We ran PBEsol on the (11-20) surface plane of FNbSb (#160) (4.6 Å thick film) and found that its calculated electronic band gap is 0.00 eV.

When Li4SeSO8 (P-1) is calculated with r²SCAN, the calculated electronic band gap is 5.26 eV.

When a two-dimensional (2D) nanosheet of hexagonal graphite (C) (1-layer-thick film) is calculated with PW91, the calculated electronic band gap is 0.00 eV. Measurements on C (P63/mmc) find a band gap of 0.0 eV (film, 1 layer, electrical transport in field-effect transistors).

When a (001) thin film of SbY (film thickness ~12 Å) is calculated with PBE, the calculated electronic band gap is 0.00 eV.

We ran PBE on the (010) surface plane of NbW (#65) (11.3 Å thick film) and found that its calculated electronic band gap is 0.00 eV.

We ran PBE on BiGaSe8Ta2 (#3) and found that its calculated electronic band gap is 0.00 eV.

We ran r²SCAN on the (0001) surface plane of AgAu2 (#164) (7.0 Å thick film) and found that its calculated electronic band gap is 0.00 eV.

When Zn3Cd5S4Se2Te2 (Cm) is calculated with HSE06@PBE, the calculated electronic band gap is 1.02 eV.

We ran HSEsol on the (11-20) surface plane of PbS2Sn (#166) (6.3 Å thick film) and found that its calculated electronic band gap is 0.00 eV. Experimentally, bulk PbS2Sn (Pnma) has an optical gap of 1.05 eV.

When the (100) surface plane of Pb6S5Se (#12) (12.8 Å thick film) is calculated with PBE, the calculated electronic band gap is 1.11 eV.

We ran HSE06@PBE on Cd2Hg3MgS6 (#8) and found that its calculated electronic band gap is 1.32 eV.

When a (001) thin film of BCr (ca. 7 Å thick, outermost chromium exchanged for iron) is calculated with LDA, the calculated electronic band gap is 0.00 eV.

When A-La2O3 is calculated with LDA, the calculated electronic band gap is 3.73 eV. When it is measured, the band gap is 5.4 eV.

We ran HSE06 on Bi2GeS2Te2 (#160) (remark: doubtful: the step to a band edge, which was taken from another method's bands, may not hold here) and found that its calculated electronic band gap is 0.00 eV.

When the (10-10) surface plane of ordered Ge0.75Sn0.25 (#164) (H-capped slab of thickness 3.6 Å) is calculated with HSE06, the calculated electronic band gap is 1.91 eV.

We ran PBE+D3(BJ) on PtS2Se2Zr (#6) (remark: doubtful: the gap is so narrow that the bands may be crossed or inverted) and found that its calculated electronic band gap is 0.07 eV.